Calculated properties

Crystal & Space group & System & Method & Remark & Result & expt. \\
\hline
MgO2 & R-3m & (11-20) surface, 7.9 Å film & MACE-MPA-0 (machine-learned potential) & - & surface formation energy 1.33 J/m^2 & - \\
Sr$_2$HfTiO$_6$ & I4/m & - & PBE+U & doubtful & hole conductivity effective mass (directional harmonic mean) 2.021 m_0 & - \\
CoNi$_3$Si$_8$ & Pm$\bar{3}$m & neutral interstitial Co, calculated in a cell of 24 atoms & DFT-PBE & - & maximum displacement of a host atom from its unrelaxed position 2.708 Å & - \\
germanium carbide & - & atomically thin sheet & DFT (LDA) & - & VBM depth below vacuum 4.74 eV & - \\
α-NaH$_2$N & - & neutral interstitial N, calculated in a cell of 32 atoms & DFT-PBEsol & - & calculated max. energy gap near E$_F$ 1.139 eV; calculated E$_{gap}$ (HOMO-LUMO) 1.139 eV & - \\
Cu & Fm-3m & (001) surface, 3.6 Å film & r2SCAN+rVV10 & - & density of electronic states g(E) within roughly 0.2 eV on either side of the Fermi level 0.321 states/eV per atom & - \\
2H-gallium antimonide & - & (11$\bar{2}$0) surface plane, 8.6 Å slab & PBEsol+D3 & - & calculated energy band gap 1.00 eV & GaSb (P63mc): band gap 0.84 eV (nanostructure, monochromated valence EELS onset) \\
ThPt3 & P63/mmc & - & DFT-PBEsol & - & elastic stiffness constant C$_{33}$ 276.8 GPa; elastic stiffness constant C$_{44}$ 28.11 GPa; Hill-averaged Poisson ratio 0.385; v$_L$ (polycrystal) 3.787 km/s; transverse elastic wave velocity in the polycrystal 1.640 km/s; θ$_D$^el 209.2 K & - \\
CuZr$_2$ & I4/mmm & (110) surface plane, 4.5 Å slab & MS2 & doubtful: it includes the strain energy of another functional's geometry & surface formation energy 1.90 J/m^2 & - \\
HfNbCN & R3m & - & DFT-PBE & - & density of electronic states g(E) within roughly 0.2 eV on either side of the Fermi level 0.340 states/eV per atom; average Fermi velocity 6.551 10⁵ m/s & - \\
Si$_3$GeSn$_2$ & P3m1 & (11$\bar{2}$0) surface plane, 4.2-Å-thick slab passivated with hydrogen & DFT-PBE & - & surface energy γ relative to the bulk crystal and gas-phase H$_2$ 0.207 J/m^2 & - \\
TiWN & Cm & Zr replacing Ti (site 1 of 2), x_Zr = 11.1% & DFT (LDA) & - & lattice constant a 5.096 Å; lattice constant b 8.818 Å; length of lattice vector c 4.749 Å; ⟨d$_{NN}$⟩ (dopant site, 3-fold coordination) 2.148 Å; lattice volume change on a per-atom basis 1.648 % & - \\
rhodium dioxide & P4$_2$/mnm & (001) surface plane, 4.6 Å slab & DFT-PBEsol & - & electron work function 5.35 eV & - \\
Hf2ZrSe3Te3 & P3m1 & Ti substituting for Hf (site 2 of 2), 1 in 8 & DFT (LDA) & - & density of electronic states g(E) within roughly 0.4 eV on either side of the Fermi level 0.273 states/eV per atom & - \\
niobium disulfide & I4$_1$/amd & (001) surface plane, 4.8 Å slab & RPBE & doubtful: it includes the strain energy of another functional's geometry & surface formation energy 0.22 J/m^2 & - \\
TiTaSi$_4$ & Amm2 & (010) surface plane, 3.5 Å slab & DFT-PBEsol & - & electron work function 4.71 eV & - \\
BiSbS3 & - & sheet & DFT-PBE & - & VBM depth below vacuum 5.95 eV & - \\
ordered Sn$_{0.5}$Ge$_{0.5}$Se$_2$ & - & In replacing Ge in a sheet, x_In = 16.7% & DFT-PBE & doubtful: the moment doesn't fit the electron count, so bands are partly filled on this k-mesh & calculated max. energy gap near E$_F$ 0.301 eV; calculated E$_{gap}$ (HOMO-LUMO) 0.000 eV & - \\
Ga$_2$NP & P3m1 & (11$\bar{2}$0) surface plane, 5.3 Å slab & DFT-PBE & - & calculated energy band gap 1.09 eV & - \\
lead(II) oxide & P4/nmm & atomically thin sheet, 1 ML & DFT (LDA) & doubtful: it includes the strain energy of another functional's geometry & heat of formation -1.11 eV/atom & - \\
LuY & R$\bar{3}$m & (10$\bar{1}$0) surface plane, 7.0 Å slab & DFT-PBEsol & - & electron work function 3.21 eV & - \\
orthorhombic iron tetraboride & - & - & DFT-PBE & - & heat of formation -0.16 eV/atom & - \\
sodium yttrium chloride & R$\bar{3}$ & - & DFT-PBEsol & - & volume 26.4 Å3/atom & Na3YCl6 (P21/c): volume 25.23 Å³/atom (293 K, diffraction) \\
ordered TiGe$_{0.5}$Si$_{1.5}$ & C2 & As replacing Si (next to 5 Si and 5 Ti), x_As = 5.56% & DFT-PBE & - & density of electronic states g(E) within roughly 0.4 eV on either side of the Fermi level 0.348 states/eV per atom & - \\
PtPdGe$_2$ & Pmc2$_1$ & - & PET-OMat-S (machine-learned potential) & - & lowest optical phonon frequency at Γ (imaginary shown as negative) 52.82 1/cm & - \\
Ag3VO4 & C2/c & - & PW91 & - & volume 15.1 Å3/atom & volume 14.55 Å³/atom (153 K, diffraction) \\
RhCo$_2$Ni & Pmm2 & - & DFT-r2SCAN & doubtful: it includes the strain energy of another functional's geometry & heat of formation 0.01 eV/atom & - \\
CuInO2 & R3m & (11-20) surface, 5.1 Å film & DFT-PBEsol & - & surface formation energy 0.83 J/m^2 & - \\
GeSi7 & P3m1 & Sb substituting for Ge, 1 in 4 & LAK & doubtful: it includes the strain energy of another functional's geometry & substitution energy 1.43 eV & - \\
In5PAs4 & I-4m2 & (100) surface, 4.3 Å film & DFT-PBE & - & VBM depth below vacuum 5.12 eV & - \\
BaThBr$_6$ & Pmma & Sc replacing Th, 1 of 4 replaced & rVV10 & - & substitution energy 3.37 eV & - \\
In$_9$Ga$_3$Se$_6$Te$_5$S & P31m & - & r2SCAN+D4 & - & calculated energy band gap 0.30 eV & - \\